Calculated properties

Compound	Space group	System	Functional	Remark	Result	experimental value
InAgB2C2	P-3m1	-	rev-vdW-DF2	-	DOS within ~0.2 eV of EF 0.179 states/eV per atom	-
TiVS4	P-3m1	under biaxial strain of -1.6% in the (0001) plane	PBE+D3(BJ)	-	DOS within ~0.2 eV of EF 0.454 states/eV per atom; electron spin polarization in an energy window around EF 6.21 %; highest spin magnetic moment among all atomic sites 0.486 μB; strain energy Es 4.400 meV/atom; avg. in-plane stress (+ = tension) -2.566 GPa	-
La2Mn17C2	C2/m	-	PBE	-	a-axis length 9.642 Å; unit-cell edge length b 8.798 Å; lattice parameter c 6.480 Å; conventional-cell β 98.30 deg	-
MgGeN2	P3m1	-	PBEsol	-	G_VRH 71.61 GPa; Young's modulus E in the Hill approximation 183.3 GPa; elastic stiffness coefficient c11 251.2 GPa; elastic stiffness coefficient c12 98.22 GPa; elastic stiffness coefficient c13 67.99 GPa	-
Li2TaNbO6	Amm2	under biaxial strain of +1.5% in the (100) plane	PET-OMAD-S (machine-learned potential)	-	strain energy Es 2.023 meV/atom; avg. in-plane stress (+ = tension) 1.542 GPa	-
ordered Mg0.5Zn0.5O	P-4m2	-	LDA	-	formation energy per atom -2.18 eV per atom	-
Ca2TeO5	C2/c	lattice fixed to that of Pb2TeO5	PBE	-	effective mass of electrons 0.45 m0	-
CaPbTi2O6	Pmm2	-	PBE	-	G_VRH 39.55 GPa; Young's modulus E in the Hill approximation 100.2 GPa; ν_VRH 0.267; vL (polycrystal) 4.817 km/s; vt (polycrystal) 2.715 km/s	-
Nb3Ge	Pm-3m	-	PBE	-	DOS within ~0.2 eV of EF 0.928 states/eV per atom	-
InNbS3	-	ultrathin sheet, +1.5% equibiaxial in-plane strain	r2SCAN	doubtful	DOS within ~0.2 eV of EF 0.359 states/eV per atom	-
face-centered cubic Au	-	-	r2SCAN	-	average volume per atom 17.6 Å³ per atom	volume = 16.88 Å³/atom (293 K, diffraction)
HgInGaTe4	I-4	+1.5% biaxial strain in the (001) plane	LDA	-	reciprocal of the direction-averaged inverse hole effective mass 0.136 m0	-
TiTa	P-3m1	-	PET-OMAD-S (machine-learned potential)	-	average volume per atom 17.5 Å³ per atom	-
CoIrSi2	P4/mmm	-	PBEsol	-	formation energy per atom -0.46 eV per atom	-
Ag6GeWS8	Pm	-	r2SCAN+rVV10	-	theoretical direct gap Eg,dir 1.286 eV	-
NaLaHf2O6	Fm-3m	-	SevenNet-l3i5 (machine-learned potential)	-	energy relative to the Amm2 phase 78.06 meV/atom	-
Zr2VRu3Si3	Amm2	sheared by +5.4% between the [100] and [010] axes	PBE	doubtful: differences from other cells or methods may come from unequal k-meshes, smearings or other settings	highest spin magnetic moment among all atomic sites 0.952 μB	-
Fe2In	Cmmm	lattice fixed to that of Fe2Al	PBE	-	DOS within ~0.4 eV of EF 0.807 states/eV per atom; highest spin magnetic moment among all atomic sites 1.982 μB	-
RuAl2	I4/mmm	-	revPBE	-	average volume per atom 14.2 Å³ per atom	-
Te	Pm-3m	-	SevenNet-l3i5 (machine-learned potential)	-	average volume per atom 32.7 Å³ per atom	Te (P3121): volume = 33.99 Å³/atom (diffraction)
beta-AlNi	-	under biaxial strain of +3% in the (111) plane	EAM (force field)	-	lowest optical-branch frequency at the BZ center (negative for an imaginary mode) 284.4 1/cm	-
Ni2GeO4	Fd-3m	under biaxial strain of -1.6% in the (001) plane	PBEsol	-	average volume per atom 9.7 Å³ per atom	-
AuAg3Sn4	P2/m	lattice fixed to that of AuCu3Sn4	PBEsol	-	DOS within ~0.2 eV of EF 0.286 states/eV per atom	-
B20 RuGe	P2_13	-	r2SCAN	-	theoretical Eg 0.18 eV	band gap = 0.15 eV (B20 cubic, ceramic, electrical resistivity)
ordered Hf0.25Zr0.75O2	Amm2	-	HSE06@PBE	-	theoretical Eg 6.15 eV	-
NiAs-type MoN	P6_3/mmc	under biaxial strain of -2.25% in the (11-20) plane	PBE	-	DOS within ~0.2 eV of EF 0.460 states/eV per atom; mean Fermi velocity ⟨vF⟩ 6.904 10⁵ m/s; strain energy Es 23.93 meV/atom; avg. in-plane stress (+ = tension) -17.32 GPa	-
CsCl-type TlI	Pm-3m	-	HSE06@PBE	-	theoretical direct gap Eg,dir 2.613 eV	TlI (Cmcm): band gap = 2.87 eV (single crystal, 2 K, polarised reflectance)
La2FeScO6	R-3	-1.5% strain applied along the [0001] axis	WC	-	highest spin magnetic moment among all atomic sites 3.871 μB	-
MnCo2Pt3Ni2	P4mm	-	MACE-MPA-0 (machine-learned potential)	-	elastic stiffness coefficient c44 114.0 GPa	-
Li2MnCoP2	P-4m2	-	MACE-MPA-0 (machine-learned potential)	-	average volume per atom 13.4 Å³ per atom	-
hexagonal CdS	-	-	HSE06@PBE	-	theoretical Eg 2.13 eV	band gap = 2.42 eV (wurtzite, at Γ)
CrB-type ThIr	-	-	LDA	-	average volume per atom 22.5 Å³ per atom	-